Computed values

compound & symmetry & case & functional & remark & result & observed \\
\hline
KAuC2N2 & R-3m & - & HSE06 & - & E_form -0.13 eV/atom & - \\
Ti4Si3Ge & P2/m & +1.5% uniaxial strain along [100] & LDA & - & density of electronic states g(E) within roughly 0.2 eV on either side of the Fermi level 0.565 states/eV per atom & - \\
Li7Mn5O12 & P2/m & -1% biaxial strain in the (100) plane & PBEsol & - & a 4.877 Å; lattice constant b 8.348 Å; cell length c 4.950 Å; crystal density 4.476 g/cm³; average nearest-neighbor distance 1.933 Å; minimum distance from Mn to its nearest neighbors 1.876 Å & - \\
CoNiAl2 & Pmma & +1% biaxial strain in the (010) plane & EAM (force field) & - & average volume per atom 11.5 Å^3/atom & - \\
SnSi4Ge4C & Cm & +2.25% equibiaxial strain in (100) & r2SCAN+SOC & - & average volume per atom 20.6 Å^3/atom & - \\
Ta7Ir & Im-3m & - & PET-OMat-S (machine-learned potential) & - & bulk modulus 214 GPa & - \\
In4GeTe3 & I4/mmm & - & MACE-MPA-0 (machine-learned potential) & - & wavenumber of the lowest-lying optical phonon at the Brillouin zone centre (negative if imaginary) -26.10 1/cm & - \\
Mn2FePtNi8 & Cm & -0.8% biaxial strain in the (100) plane & HISS & - & magnetization M 1.43 Bohr magnetons per atom & - \\
Au3Cu2 & P-3m1 & uniaxial strain ∥ [11-20]: +1.2% & PBEsol & doubtful & energy relative to the unstrained structure -0.368 meV atom⁻¹ & - \\
ScAl2BN4 & P2/m & - & WC & - & theoretical band gap 1.46 eV & - \\
La4Ni3PtO10 & P-1 & -2% equibiaxial strain in (001) & PBEsol & - & density of electronic states g(E) within roughly 0.4 eV on either side of the Fermi level 0.188 states/eV per atom; spin polarization P close to the Fermi level -24.84 %; highest spin magnetic moment among all atomic sites 1.265 Bohr magnetons & - \\
LiCu2TaSeS3 & Cm & - & sX-LDA & - & theoretical band gap 2.54 eV & - \\
L10 CoPt & P4/mmm & -2.25% biaxial strain in the (001) plane, other dimensions held & PBEsol & - & magnetization M 1.06 Bohr magnetons per atom & unstrained CoPt (P4/mmm): net moment = 1.2 μB/atom \\
NiAu6Al & P4/mmm & - & PBEsol & - & crystal density 16.57 g/cm³; average nearest-neighbor distance 2.798 Å; a 4.032 Å; cell length c 7.812 Å; average distance from the Ni site to its 12 nearest neighbors 2.810 Å & - \\
Ag3TeSe4 & Cmmm & uniaxial strain ∥ [001]: -1% & r2SCAN & - & a 7.976 Å; lattice constant b 7.850 Å; cell length c 5.619 Å; crystal density 7.242 g/cm³; average nearest-neighbor distance 2.797 Å; minimum distance from Te to its nearest neighbors 2.798 Å & - \\
W2Mo2S5Te3 & P3m1 & -0.8% uniaxial strain along [11-20] & r2SCAN+D3(BJ) & - & energy relative to the unstrained structure 0.835 meV atom⁻¹; uniaxial stress σ (positive in tension) -1.564 GPa & - \\
TiCrAl6 & P4/mmm & - & HSE06 & - & theoretical band gap 0.00 eV & - \\
MgV5O12 & C2 & -2% uniaxial strain along [100] & HSE12s & - & average volume per atom 13.4 Å^3/atom & - \\
SbSe & Imm2 & -4.5% equibiaxial strain in (010) & r2SCAN+D3(BJ) & - & density of electronic states g(E) within roughly 0.2 eV on either side of the Fermi level 0.093 states/eV per atom; energy relative to the unstrained structure 52.75 meV atom⁻¹; average of the two in-plane principal stresses (tension taken as positive) -7.348 GPa & - \\
Zr6CuTe2 & P-62m & - & LDA & - & density of electronic states g(E) within roughly 0.2 eV on either side of the Fermi level 0.583 states/eV per atom & - \\
Y4Zn3Ga & R-3m & uniaxial strain ∥ [1-100]: +1.2% & PBEsol & - & average volume per atom 22.0 Å^3/atom & - \\
Cu2HgSnTe4 & Aem2 & - & HSE06 & - & energy relative to the I-42m ordering 10.73 meV atom⁻¹ & - \\
HfCu4Zn & F-43m & - & r2SCAN & - & E_form -0.16 eV/atom & - \\
Ba3ZrSn2O9 & P4/mmm & external pressure of 3 GPa & HSE06 & - & theoretical minimum direct band gap 3.624 eV & - \\
NbO-type MoN & - & - & PBEsol & - & isotropic aggregate V_S 5.027 km s⁻¹; Debye temperature Θ_D from the average sound velocity 740.6 K & - \\
Ti4WCu3 & P4/mmm & -4.5% equibiaxial strain in (100) & r2SCAN & - & density of electronic states g(E) within roughly 0.2 eV on either side of the Fermi level 0.967 states/eV per atom; spin polarization P close to the Fermi level 11.25 %; highest spin magnetic moment among all atomic sites 0.734 Bohr magnetons; energy relative to the unstrained structure 28.95 meV atom⁻¹; average of the two in-plane principal stresses (tension taken as positive) -5.397 GPa & - \\
anti-CdI2-type Ti2O & - & - & r2SCAN & - & a 2.957 Å; cell length c 4.820 Å; crystal density 5.083 g/cm³; average nearest-neighbor distance 2.145 Å; minimum distance from O to its nearest neighbors 2.145 Å; longest center-to-vertex distance in the O coordination polyhedron 2.145 Å & a = 2.96 Å (anti-CdI2 type, 298 K), density = 5 g/cm³ (hexagonal, X-ray density) \\
Co3Ni2Cu & P4mm & - & PET-OMat-S (machine-learned potential) & without LO-TO splitting & highest Γ-point phonon frequency 276 1/cm & - \\
Sc3RuIr2Pb3 & P-62m & - & PBEsol & - & E_form -0.47 eV/atom & - \\
Ag12Bi3Sn & P4/mmm & - & PBEsol & - & average volume per atom 19.3 Å^3/atom & - \\
Sn2Ge2Si3 & R3m & -0.8% equibiaxial strain in (0001) & SevenNet-l3i5 (machine-learned potential) & - & average volume per atom 25.0 Å^3/atom & - \\
KLaSiSe2S2 & P21 & - & HSE06 & - & average distance from the La site to its 7 nearest neighbors 3.021 Å & - \\